## H2CdO2 (Cm), +1% biaxial strain in the (001) plane
DFT-PBEsol results
ΔE vs. the undeformed cell: 0.430 meV per atom
mean in-plane stress σ_∥ (positive = tensile): 0.707 GPa

## trigonal Ti2NbSiC4 (P3m1)
hybrid DFT (HSE06) results
ΔH_f: -0.15 eV/atom

## monoclinic AlGa3Sb3As (Pm)
hybrid DFT (HSE06) results
remark: doubtful: it includes the strain energy of another functional's geometry
energy of mixing ΔE_mix (reference states: Ga3AlSb4 and Ga3AlAs4, both in space group Amm2): 28.64 meV per atom

## Cu3Au-type Pt3Mn, -1% (111) biaxial strain
OFR2 results
electronic density of states near the Fermi level (within about 0.2 eV): 0.754 states/eV per atom
mean Fermi speed: 4.334 10⁵ m/s
spin polarization P close to the Fermi level: 22.46 %
largest local spin magnetic moment μ_spin: 3.843 Bohr magnetons
ΔE vs. the undeformed cell: 4.266 meV per atom
mean in-plane stress σ_∥ (positive = tensile): -4.558 GPa
experimental value: unstrained Pt3Mn (Cu3Au type, Pm-3m): ordered moment 3.64 μB (for Mn, ordered state)

## Ta3Nb5Pt2 (Amm2)
MS1 results
electronic density of states near the Fermi level (within about 0.4 eV): 0.990 states/eV per atom
energy of mixing ΔE_mix (reference states: Ta4Pt and Nb4Pt, both in space group Fmmm): -0.688 meV per atom

## monoclinic Ba2CN2BrI (Cm), 1.5 GPa
hybrid DFT (HSE06) results
theoretical band gap: 4.98 eV

## MgSiO3 post-perovskite (Cmcm), +1% uniaxial strain along [010]
DFT (r2SCAN) results
mean atomic volume: 8.2 Å^3/atom
experimental value: unstrained MgSiO3 (Pbca): volume 10.41 Å³/atom (diffraction)

## hexagonal Hf2SiN (P6_3/mmc)
BEEF-vdW results
theoretical band gap: 0.00 eV

## InAl3P3Bi (P3m1)
DFT (r2SCAN) results
remark: doubtful: the gap is so narrow that the bands may be crossed or inverted
theoretical band gap: 0.10 eV

## rhombohedral PtCoF6 (R-3)
DFT-PBEsol results
remark: without LO-TO splitting
top zone-centre optical mode: 545 cm-1

## hexagonal InZnZr4N2 (P-6m2)
hybrid DFT (HSE06) results
electronic density of states near the Fermi level (within about 0.2 eV): 0.301 states/eV per atom

## Zr4MoPd (P4/mmm)
MACE-MPA-0 (machine-learned potential) results
remark: without LO-TO splitting
top zone-centre optical mode: 179 cm-1

## tetragonal Ru2SrSi2 (I4/mmm)
PET-OMAD-S (machine-learned potential) results
wavenumber of the lowest-lying optical phonon at the Brillouin zone centre (negative if imaginary): 132.8 cm-1

## Hg3Zn2SeTe4 (R3m)
optB88-vdW results
mean atomic volume: 31.6 Å^3/atom

## tetragonal SnCu2Mg (P4/mmm)
MS1 results
mean atomic volume: 16.0 Å^3/atom

## rhombohedral WSc6O12 (R-3)
DFT-PBEsol results
remark: without LO-TO splitting
top zone-centre optical mode: 823 cm-1